DFT results

trigonal In2Ga2STe3 (space group P3m1) | PBEsol+D3 | formation energy per atom -0.4 eV atom⁻¹
triclinic In2Ga4ScAlO12 (space group P1) | r²SCAN (remark: doubtful: it includes the strain energy of another functional's geometry) | formation energy per atom -2.3 eV atom⁻¹
triclinic Mg2CdSnZn4O8 (space group P1) | GGA-PBEsol | formation energy per atom -1.7 eV atom⁻¹
C54 titanium disilicide (space group Fddd) | GGA-PBEsol | formation energy per atom -0.7 eV atom⁻¹ [lab value: formation enthalpy = -42.9 kcal/mol, or -0.62 eV/atom (orthorhombic)]
orthorhombic TiCuAl4 (space group Amm2) | GGA-PBE | formation energy per atom -0.3 eV atom⁻¹
cubic titanium dihydride | GGA-PBE | formation energy per atom -0.5 eV atom⁻¹ [lab value: formation enthalpy = -144.4 kJ/mol, or -0.4987 eV/atom (powder, experimental value quoted from a compilation)]
ZrTiTe2P, nanosheet | PET-OMAD-S (machine-learned potential) | formation energy per atom -1.0 eV atom⁻¹
trigonal Be2AlNi3 (space group P-3m1) | GGA-PBE | formation energy per atom -0.5 eV atom⁻¹
GeSb2S2Te2 (space group R3m) | r²SCAN+rVV10 | formation energy per atom -0.1 eV atom⁻¹
rhombohedral PdPtTe2 (space group R3m) | r²SCAN (remark: doubtful: it includes the strain energy of another functional's geometry) | formation energy per atom -0.3 eV atom⁻¹
rhombohedral K2SeBr3Cl3 (space group R-3m) | PBE+D3(BJ) | formation energy per atom -1.2 eV atom⁻¹
monoclinic In5GaSb5As (space group Cm) | AM05 | formation energy per atom -0.1 eV atom⁻¹
rhombohedral MgZn3Si4N8 (space group R-3m) | GGA-PBE | formation energy per atom -0.5 eV atom⁻¹
rhombohedral InSbSe3 (space group R3m) | MACE-MPA-0+D3(BJ) (machine-learned potential) | formation energy per atom -0.4 eV atom⁻¹
monoclinic SnSiO4 (space group P2) | MACE-MPA-0 (machine-learned potential) | formation energy per atom -2.2 eV atom⁻¹
NaCl-type yttrium monoarsenide | GGA-PBEsol (remark: doubtful: it includes the strain energy of another functional's geometry) | formation energy per atom -1.6 eV atom⁻¹ [lab value: formation enthalpy = -77.4 kcal/mol, or -1.68 eV/atom (NaCl structure)]
hexagonal Ca3Ag3As2P (space group P-62m) | SevenNet-0 (machine-learned potential) | formation energy per atom -0.8 eV atom⁻¹
AlGa3Te2Se2 (space group Cm) | LDA (remark: doubtful: it includes the strain energy of another functional's geometry) | formation energy per atom -0.4 eV atom⁻¹
monoclinic MgZnGeO4 (space group C2/m) | r²SCAN | formation energy per atom -2.1 eV atom⁻¹
trigonal Ta2NbC3 (space group P-3m1) | GGA-PBE (remark: doubtful: it includes the strain energy of another functional's geometry) | formation energy per atom -0.7 eV atom⁻¹
monoclinic Ga4Al2P3Sb2As (space group Cm) | LDA | formation energy per atom -0.3 eV atom⁻¹
trigonal Sn3S4TeSe (space group P3m1) | MACE-MPA-0 (machine-learned potential) (remark: doubtful: it includes the strain energy of another functional's geometry) | formation energy per atom -0.3 eV atom⁻¹
monoclinic H4SnN2F2 (space group C2/m), nanosheet, 1 layer | rev-vdW-DF2 | formation energy per atom -1.0 eV atom⁻¹
Ga2TeS2 (space group P1) | PET-OMAD-S (machine-learned potential) | formation energy per atom -0.5 eV atom⁻¹
Ta2MoReS4Te4 (space group Pm) | SevenNet-0 (machine-learned potential) (remark: doubtful: it includes the strain energy of another functional's geometry) | formation energy per atom -0.6 eV atom⁻¹
CoNi2Al3 (space group P21/m) | LDA (remark: doubtful: it includes the strain energy of another functional's geometry) | formation energy per atom -0.7 eV atom⁻¹
hexagonal NbMoN2 (space group P-6m2) | PET-MAD-S 1.6 (machine-learned potential) | formation energy per atom -0.9 eV atom⁻¹
monoclinic AlGa2B3P6 (space group Cm) | r²SCAN (remark: doubtful: it includes the strain energy of another functional's geometry) | formation energy per atom -0.2 eV atom⁻¹
rhombohedral Al2CTe (space group R3m) | r²SCAN (remark: doubtful: it includes the strain energy of another functional's geometry) | formation energy per atom -0.1 eV atom⁻¹
tetragonal In4Sb2AsP (space group P-42m) | PBE+D3(BJ) | formation energy per atom -0.1 eV atom⁻¹
rhombohedral Lu2Zn17 (space group R-3m) | AM05 | formation energy per atom -0.2 eV atom⁻¹
SnPtS2Se2 (space group Pm), sheet, 1 layer | LDA (remark: doubtful: it includes the strain energy of another functional's geometry) | formation energy per atom -0.4 eV atom⁻¹